| compound | symmetry | case | theory | remark | result | lab value |
|---|---|---|---|---|---|---|
| monoclinic Ta-V-Fe compound Ta₄VFe | C2/m, monoclinic | - | hybrid DFT (HSE06) | doubtful | ΔH_f 0.0 eV atom⁻¹ | - |
| hexagonal Ba₃BiNa₃P₂ | P6̄2m, hexagonal | pressure: 3 GPa | WC | - | cell volume per atom 28 Å³ per atom | - |
| hexagonal silver boride (Ag₂B) | P6₃/mmc, hexagonal | - | DFT (PBEsol) | - | DOS within ~0.2 eV of E_F 0.350 states/eV per atom; shear modulus (VRH average) 38.20 GPa; VRH-averaged elastic modulus E 104.2 GPa; elastic tensor component C11 154.9 GPa; elastic tensor component C12 97.75 GPa; elastic tensor component C13 119.2 GPa | - |
| ZrPd6Ga | Amm2 | +1.5% biaxial strain in the (001) plane | PET-OMAD-S (machine-learned potential) | - | cell volume per atom 15 Å³ per atom | - |
| orthorhombic BiSb₃Y₄ | Pmmm, orthorhombic | - | rMS-RPBEl | - | DOS within ~0.4 eV of E_F 0.137 states/eV per atom | - |
| tetragonal Ti-Ni-Zn compound Ti₃Ni₂Zn | P4/mmm, tetragonal | +1.5% shear, axes [001] and [110] | DFT (r2SCAN) | - | mean NN distance 2.587 Å; minimum first-shell coordination distance d_min of Ni 2.562 Å; d_max from Ni to its first coordination shell 3.113 Å | - |
| MnPtO4 | C2/m | - | r2SCAN+rVV10 | - | incompressibility 81 GPa | - |
| Ca2ScNbO6 | Fm-3m | - | LAK | - | cell volume per atom 13 Å³ per atom | - |
| orthorhombic Y-Ti-Cu compound YTiCu₆ | Pmm2, orthorhombic | - | hybrid DFT (HSE06) | doubtful: it includes the strain energy of another functional's geometry | ΔH_f -0.1 eV atom⁻¹ | - |
| orthorhombic Ta-Cr compound Ta₁₁Cr | Cmmm, orthorhombic | +2.4% biaxial strain in (001), no Poisson relaxation | DFT (r2SCAN) | doubtful | strain-induced change in total energy 25.86 meV/atom | - |
| tetragonal yttrium bismuth oxide (YBiO₄) | I4₁/amd, tetragonal | -0.8% (001) biaxial strain | DFT (PBEsol) | - | calculated minimum direct band gap 0.849 eV | - |
| cubic CdCl₃Rb | - | - | DFT (r2SCAN) | - | incompressibility 36 GPa | - |
| tetragonal Fe-Co-Ga compound FeCoGa | I4mm, tetragonal | - | DFT (r2SCAN) | - | net magnetic moment μ 1.4 μB per atom | - |
| α-PbO2-type O₂Sn | Pbcn, orthorhombic | -4.5% biaxial strain in (100), no Poisson relaxation | optB88-vdW | - | calculated minimum direct band gap 2.022 eV | O2Sn (Pbcn): band gap = 3.74 eV (film, optical transmission) |
| rhombohedral N₅SiZr₄ | R3̄m, rhombohedral | pressure: 4 GPa | DFT (r2SCAN) | - | volumetric strain -1.573 % | - |
| tetragonal cesium rubidium tungsten oxide (CsRbWO₄) | I4̄, tetragonal | in the unit cell of CsRbOsO₄ | SCAN+rVV10 | - | CBM effective mass 0.65 m0 | - |
| LiAlS2 | I-42d | - | vdW-DF3-opt1 | - | elastic tensor component C33 65.80 GPa; elastic tensor component C44 35.37 GPa; Poisson's ratio (Voigt–Reuss–Hill average) 0.303; longitudinal sound speed in the polycrystalline material 6.154 km s⁻¹; polycrystalline shear wave velocity 3.268 km s⁻¹; Debye temperature derived from elastic moduli 403.8 K | - |
| YbH4As2 | I41/amd | - | hybrid DFT (HSE06) | 4f levels left out | calculated minimum direct band gap 2.721 eV; hole eff. mass (directional harmonic avg.) 0.595 m0 | - |
| C10H12O8 | P-1 | at 3 GPa | r2SCAN+D3(BJ) | without LO-TO splitting | ω_max(Γ) 3244 cm-1 | - |
| rhombohedral CdPb₃S₂Se₂ | R3m, rhombohedral | - | PET-OMAD-S (machine-learned potential) | - | elastic tensor component C44 31.08 GPa; Poisson's ratio (Voigt–Reuss–Hill average) 0.335; longitudinal sound speed in the polycrystalline material 3.254 km s⁻¹; polycrystalline shear wave velocity 1.620 km s⁻¹; Debye temperature derived from elastic moduli 184.1 K | - |
| orthorhombic yttrium scandium indium nitride (Y₂ScInN₄) | Cmmm, orthorhombic | - | PET-OMAD-S (machine-learned potential) | - | incompressibility 168 GPa | - |
| Cs2UO4 | Cmmm | +1% uniaxial strain along [100] | SG4 | - | strain-induced change in total energy 0.104 meV/atom; uniaxial tensile stress (negative in compression) 0.203 GPa | - |
| tetragonal Co-Fe-Ni compound Co₄Fe₃Ni | P4̄m2, tetragonal | - | hybrid DFT (HSE06) | - | calculated band-gap energy 0.0 eV | - |
| alpha-CF₄ | C2/c, monoclinic | pressure: 1 GPa | HSE06+D3 | - | mean NN distance 1.324 Å; minimum first-shell coordination distance d_min of F 1.324 Å; d_max from F to its first coordination shell 1.325 Å | - |
| EuLi4P3 | P4/mmm | - | hybrid DFT (HSE06) | - | cell volume per atom 17 Å³ per atom | - |
| tetragonal yttrium lutetium antimonide (YLuSb) | P4/nmm, tetragonal | - | DFT (r2SCAN) | - | ΔH_f -1.0 eV atom⁻¹ | - |
| orthorhombic AlMg₂N₄Sb | Pmn2₁, orthorhombic | -0.75% axial strain in the [001] direction | DFT (PBEsol) | - | hole eff. mass (directional harmonic avg.) 1.411 m0; strain-induced change in total energy 0.453 meV/atom; uniaxial tensile stress (negative in compression) -1.438 GPa | - |
| monoclinic Ag₂S₅Sb₂Se | Cm, monoclinic | pressure: 6 GPa | DFT (r2SCAN) | - | unit-cell parameter a 14.03 Å; lattice constant b 3.881 Å; lattice constant c 8.004 Å; calculated density 5.475 g/cm3; mean NN distance 2.480 Å; minimum first-shell coordination distance d_min of Ag 2.501 Å | - |
| triclinic C₆H₄F₈N₂O₆ | P1̄, triclinic | -1% axial strain in the [100] direction | r2SCAN+D3(BJ) | doubtful | hole eff. mass (directional harmonic avg.) 5.775 m0 | - |
| tetragonal O₂S₂Sr₂Zr | I4/mmm, tetragonal | - | TASK | - | CBM effective mass 0.81 m0 | - |
| trirutile MgO₆Ta₂ | - | -4.5% (001) biaxial strain | hybrid DFT (HSE06) | - | calculated minimum direct band gap 4.885 eV; hole eff. mass (directional harmonic avg.) 1.661 m0; strain-induced change in total energy 54.29 meV/atom; mean in-plane normal stress in the tension-positive convention -17.64 GPa | unstrained MgO6Ta2 (P42/mnm): band gap = 4.28 eV (absorption edge in optical transmission) |
| rhombohedral vanadium titanium carbide (V₄TiC₅) | R3̄m, rhombohedral | +1% (0001) biaxial strain | DFT (PBEsol) | - | cell volume per atom 9 Å³ per atom | - |